According to PET-OMat-S (machine-learned potential), Zr2CB (space group P-3m1) has a polycrystalline shear modulus in the Voigt-Reuss-Hill approximation of 113.4 GPa, a Hill-averaged Young's modulus of 282.7 GPa, a C11 of 308.7 GPa, a C12 of 113.8 GPa, a C13 of 131.3 GPa and a C33 of 303.3 GPa. At the PET-OMat-S+D3(BJ) (machine-learned potential) level, GaAl2P2Sb (space group I-4m2) shows a polycrystalline shear modulus in the Voigt-Reuss-Hill approximation of 36.54 GPa, a Hill-averaged Young's modulus of 93.55 GPa, a C11 of 128.1 GPa, a C12 of 28.94 GPa, a C13 of 54.77 GPa and a C33 of 105.3 GPa. According to PET-MAD-S 1.6 (machine-learned potential), the tantalum vanadium carbide Ta3VC2 (space group P3m1) has a polycrystalline shear modulus in the Voigt-Reuss-Hill approximation of 114.9 GPa, a Hill-averaged Young's modulus of 295.7 GPa, a C11 of 415.1 GPa, a C12 of 114.3 GPa, a C13 of 144.3 GPa and a C33 of 449.4 GPa. At the PET-OMAD-S (machine-learned potential) level, the Ti-Fe compound TiFe (space group Pm-3m) shows a polycrystalline shear modulus in the Voigt-Reuss-Hill approximation of 88.77 GPa, a Hill-averaged Young's modulus of 229.7 GPa, a C11 of 341.5 GPa, a C12 of 107.7 GPa, a C44 of 73.76 GPa and a largest normal-mode wavenumber at the simulation cell's Brillouin-zone center of 301.7 cm^-1. In the lab, TiFe (Pm-3m) shows a C11 of 310 GPa (B2 (CsCl type), ultrasonic resonance and velocity), a C12 of 86 GPa (B2 (CsCl type), ultrasonic resonance and velocity) and a C44 of 74.9 GPa (B2 (CsCl type), ultrasonic resonance and velocity). According to DFT (PBEsol), alpha-MgH2 (+6.75% shear strain between [001] and [100]) has a polycrystalline shear modulus in the Voigt-Reuss-Hill approximation of 31.92 GPa, a Hill-averaged Young's modulus of 79.32 GPa, a strain energy per atom of 5.180 meV atom⁻¹, a σ_shear of 2.436 GPa and a νH of 0.242. According to DFT-LDA, wurtzite ZnTe (space group P6_3mc) has a polycrystalline shear modulus in the Voigt-Reuss-Hill approximation of 25.52 GPa, a Hill-averaged Young's modulus of 66.53 GPa, a C11 of 93.13 GPa, a C12 of 42.47 GPa and a C13 of 31.62 GPa. Experiment gives ZnTe (F-43m) a shear modulus of 23.4 GPa and a Young's modulus of 61.1 GPa. At the PET-OMAD-S (machine-learned potential) level, the cadmium sulfide CdS (space group Cmc2_1) shows a polycrystalline shear modulus in the Voigt-Reuss-Hill approximation of 16.58 GPa, a Hill-averaged Young's modulus of 45.57 GPa, a largest normal-mode wavenumber at the simulation cell's Brillouin-zone center of 293.9 cm^-1, a νH of 0.374, a vL (polycrystal) of 4.120 km/s and a polycrystalline transverse sound velocity of 1.850 km/s. Experiment gives CdS (P63mc) a shear modulus of 15 GPa, a Young's modulus of 45 GPa and a Poisson's ratio of 0.38. Experiment gives CdS (hexagonal, class 6mm, P63mc) a transverse speed of sound of 1800 m/s, or 1.8 km/s (piezoelectrically stiffened shear mode v4D). Experiment gives CdS (wurtzite, P63mc) a longitudinal speed of sound of 4.24 km/s. At the GFN1-xTB (tight binding) level, ordered AlP0.5As0.5 (space group I-42d) shows a polycrystalline shear modulus in the Voigt-Reuss-Hill approximation of 33.82 GPa, a Hill-averaged Young's modulus of 87.18 GPa, a C11 of 98.26 GPa, a C12 of 53.68 GPa, a C13 of 54.60 GPa and a C33 of 96.89 GPa. According to PET-OMAD-S (machine-learned potential), marcasite-type OsAs2 has a polycrystalline shear modulus in the Voigt-Reuss-Hill approximation of 107.0 GPa, a Hill-averaged Young's modulus of 262.7 GPa, a νH of 0.227, a vL (polycrystal) of 5.216 km/s, a polycrystalline transverse sound velocity of 3.098 km/s and a Debye temperature derived from elastic moduli of 398.1 K. According to DFT-LDA, cubic LiI has a polycrystalline shear modulus in the Voigt-Reuss-Hill approximation of 17.15 GPa, a Hill-averaged Young's modulus of 42.15 GPa, a C11 of 49.32 GPa, a C12 of 14.22 GPa, a C44 of 16.88 GPa and a largest normal-mode wavenumber at the simulation cell's Brillouin-zone center of 187.6 cm^-1. In the lab, it shows a shear modulus of 10.89 GPa (NaCl structure, polycrystal, 298 K, Voigt-Reuss-Hill average of single-crystal constants, from single-crystal elastic constants), a Young's modulus of 27.45 GPa (NaCl structure, polycrystal, 298 K, Voigt-Reuss-Hill average of single-crystal constants, from single-crystal elastic constants), a C11 of 29.22 GPa (295 K, adiabatic constant), a C12 of 14 GPa (NaCl type, 298 K, adiabatic) and a C44 of 13.5 GPa (rock salt, single crystal). According to DFT (PBEsol), the gold indium antimonide AuInSb (space group P4/nmm) has a polycrystalline shear modulus in the Voigt-Reuss-Hill approximation of 11.66 GPa, a Hill-averaged Young's modulus of 33.35 GPa, a C11 of 95.01 GPa, a C12 of 78.05 GPa, a C13 of 66.23 GPa and a C33 of 101.0 GPa. At the MACE-MPA-0 (machine-learned potential) level, the Ag-Cu-In compound AgCuIn2 (space group Pmm2) shows a polycrystalline shear modulus in the Voigt-Reuss-Hill approximation of 8.55 GPa, a Hill-averaged Young's modulus of 23.96 GPa, a νH of 0.401, a vL (polycrystal) of 2.508 km/s, a polycrystalline transverse sound velocity of 1.020 km/s and a Debye temperature derived from elastic moduli of 126.2 K. At the DFT (PBEsol) level, CaCN2 (space group R-3m) shows a polycrystalline shear modulus in the Voigt-Reuss-Hill approximation of 19.82 GPa, a Hill-averaged Young's modulus of 54.64 GPa, a C11 of 102.8 GPa, a C12 of 38.21 GPa and a C13 of 56.50 GPa. According to DFT (PBEsol), TlSbTe2 (space group R-3m) has a polycrystalline shear modulus in the Voigt-Reuss-Hill approximation of 22.10 GPa, a Hill-averaged Young's modulus of 55.20 GPa, a C11 of 71.94 GPa, a C12 of 17.07 GPa, a C13 of 27.33 GPa and a C33 of 45.86 GPa. At the PET-OMat-S+D3(BJ) (machine-learned potential) level, LiBGeS4 (space group I-4) shows a polycrystalline shear modulus in the Voigt-Reuss-Hill approximation of 23.07 GPa, a Hill-averaged Young's modulus of 59.31 GPa, a C11 of 77.59 GPa, a C12 of 17.56 GPa, a C13 of 40.50 GPa and a C33 of 64.03 GPa. According to PET-OMat-S (machine-learned potential), TiHf2CN2 (space group P3m1) has a polycrystalline shear modulus in the Voigt-Reuss-Hill approximation of 161.2 GPa, a Hill-averaged Young's modulus of 394.7 GPa, a C11 of 448.5 GPa, a C12 of 129.2 GPa, a C13 of 140.0 GPa and a C33 of 434.4 GPa. According to PBEsol+D3(BJ), the strontium tin lead oxide Sr6SnPbO2 (space group Fm-3m) has a polycrystalline shear modulus in the Voigt-Reuss-Hill approximation of 44.96 GPa, a Hill-averaged Young's modulus of 106.1 GPa, a largest normal-mode wavenumber at the simulation cell's Brillouin-zone center of 357.9 cm^-1, a νH of 0.180, a vL (polycrystal) of 4.485 km/s and a polycrystalline transverse sound velocity of 2.802 km/s. At the r2SCAN meta-GGA level, vacancy-ordered double perovskite HfCs2I6 shows a polycrystalline shear modulus in the Voigt-Reuss-Hill approximation of 5.69 GPa, a Hill-averaged Young's modulus of 14.38 GPa, a C11 of 15.26 GPa, a C12 of 7.60 GPa and a C44 of 7.42 GPa. According to PET-OMAD-S (machine-learned potential), Cd2SeS (space group P-4m2) has a polycrystalline shear modulus in the Voigt-Reuss-Hill approximation of 14.99 GPa, a Hill-averaged Young's modulus of 41.22 GPa, a largest normal-mode wavenumber at the simulation cell's Brillouin-zone center of 264.4 cm^-1, an E_mix (ref. CdS and CdSe, both F-43m) of 5.216 meV atom⁻¹, a νH of 0.375 and a vL (polycrystal) of 3.766 km/s. According to PET-MAD-S 1.6 (machine-learned potential), Si2As2O (space group Cmc21) has a polycrystalline shear modulus in the Voigt-Reuss-Hill approximation of 33.78 GPa, a Hill-averaged Young's modulus of 76.10 GPa, a νH of 0.127, a vL (polycrystal) of 4.670 km/s, a polycrystalline transverse sound velocity of 3.054 km/s and a Debye temperature derived from elastic moduli of 364.9 K. According to DFT (PBEsol), the indium nitride InN has a polycrystalline shear modulus in the Voigt-Reuss-Hill approximation of 53.95 GPa, a Hill-averaged Young's modulus of 142.8 GPa, a C11 of 214.3 GPa, a C12 of 106.3 GPa, a C13 of 88.13 GPa and a C33 of 221.5 GPa. Experiment gives it a C12 of 104 GPa (wurtzite, 300 K). Experiment gives InN (P63mc) a C11 of 225 GPa (film, grazing-incidence inelastic x-ray scattering), a C13 of 108 GPa (film, grazing-incidence inelastic x-ray scattering) and a C33 of 265 GPa (film, grazing-incidence inelastic x-ray scattering). At the PET-MAD-S 1.6 (machine-learned potential) level, AlBPSb (space group P3m1) shows a polycrystalline shear modulus in the Voigt-Reuss-Hill approximation of 55.36 GPa, a Hill-averaged Young's modulus of 136.9 GPa, a C11 of 171.7 GPa, a C12 of 50.63 GPa, a C13 of 29.65 GPa and a C33 of 217.0 GPa. According to DFT (PBEsol), the lithium bromide LiBr (space group F-43m) has a polycrystalline shear modulus in the Voigt-Reuss-Hill approximation of 6.16 GPa, a Hill-averaged Young's modulus of 16.84 GPa, a C11 of 25.50 GPa, a C12 of 18.81 GPa and a C44 of 9.26 GPa. Measurements on LiBr (NaCl structure, Fm-3m) find a Young's modulus of 37.67 GPa (polycrystal, 298 K, Voigt-Reuss-Hill average of single-crystal constants, from single-crystal elastic constants). Measurements on LiBr (rock salt, Fm-3m) find a shear modulus of 14.7 GPa (300 K, Hill average of single-crystal elastic constants, ultrasonic pulse). At the PET-OMAD-S (machine-learned potential) level, the Ru-Rh-Al compound RuRhAl2 (space group P4/mmm) (1 + 1 superlattice) shows a polycrystalline shear modulus in the Voigt-Reuss-Hill approximation of 108.1 GPa, a Hill-averaged Young's modulus of 274.1 GPa, a νH of 0.268, a vL (polycrystal) of 6.458 km/s, a polycrystalline transverse sound velocity of 3.637 km/s and a Debye temperature derived from elastic moduli of 511.0 K. At the PET-OMAD-S (machine-learned potential) level, Al6PN5 (space group P31m) shows a polycrystalline shear modulus in the Voigt-Reuss-Hill approximation of 92.93 GPa, a Hill-averaged Young's modulus of 235.1 GPa, a largest normal-mode wavenumber at the simulation cell's Brillouin-zone center of 719.0 cm^-1, an E_mix (ref. AlN and AlP, both P63mc) of 117.1 meV atom⁻¹, a νH of 0.265 and a vL (polycrystal) of 9.686 km/s. According to DFT (PBEsol), CsAu (space group Pm-3m) (at 3 GPa) has a polycrystalline shear modulus in the Voigt-Reuss-Hill approximation of 10.53 GPa, a Hill-averaged Young's modulus of 28.29 GPa, a C11 of 35.02 GPa, a C12 of 27.53 GPa and a C44 of 20.37 GPa. According to DFT (PBEsol), MgGeN2 (space group P3m1) has a polycrystalline shear modulus in the Voigt-Reuss-Hill approximation of 71.23 GPa, a Hill-averaged Young's modulus of 182.2 GPa, a C11 of 250.9 GPa, a C12 of 96.88 GPa and a C13 of 66.70 GPa. At the PET-OMAD-S (machine-learned potential) level, SiSn (space group R-3m) shows a polycrystalline shear modulus in the Voigt-Reuss-Hill approximation of 17.49 GPa, a Hill-averaged Young's modulus of 47.22 GPa, a C11 of 72.41 GPa, a C12 of 33.70 GPa, a C13 of 42.80 GPa and a C33 of 99.35 GPa. According to PET-OMAD-S (machine-learned potential), ordered Mg0.75Zn0.25O (space group Cm) has a polycrystalline shear modulus in the Voigt-Reuss-Hill approximation of 41.25 GPa, a Hill-averaged Young's modulus of 111.3 GPa, a largest normal-mode wavenumber at the simulation cell's Brillouin-zone center of 533.4 cm^-1, an E_mix (ref. ZnO and MgO, both P63mc) of -4.170 meV atom⁻¹, a νH of 0.349 and a vL (polycrystal) of 7.089 km/s. According to PET-OMAD-S (machine-learned potential), rock-salt SrSe (space group Fm-3m) has a polycrystalline shear modulus in the Voigt-Reuss-Hill approximation of 26.73 GPa, a Hill-averaged Young's modulus of 65.73 GPa, a C11 of 98.91 GPa, a C12 of 11.27 GPa, a C44 of 18.98 GPa and a νH of 0.229. According to PET-OMAD-S (machine-learned potential), rock salt KBr has a polycrystalline shear modulus in the Voigt-Reuss-Hill approximation of 7.85 GPa, a Hill-averaged Young's modulus of 20.02 GPa, a C11 of 34.96 GPa, a C12 of 4.85 GPa, a C44 of 4.91 GPa and a νH of 0.276. Experimentally, it has a shear modulus of 7.94 GPa (rock salt, 293 K, Hill average of single-crystal constants, resonance), a Young's modulus of 27 GPa, a C11 of 35 GPa (single crystal, 298 K, adiabatic), a C12 of 5.8 GPa (cubic, single crystal, 298 K), a C44 of 5.05 GPa (single crystal, 293 K, ultrasonic) and a Poisson's ratio of 0.283 (NaCl structure, polycrystal, 298 K, Voigt-Reuss-Hill average of single-crystal constants, from single-crystal elastic constants). At the PET-OMAD-S (machine-learned potential) level, MgCdSSe (space group P3m1) shows a polycrystalline shear modulus in the Voigt-Reuss-Hill approximation of 14.23 GPa, a Hill-averaged Young's modulus of 39.20 GPa, a C11 of 73.67 GPa, a C12 of 47.00 GPa, a C13 of 38.96 GPa and a C33 of 80.67 GPa.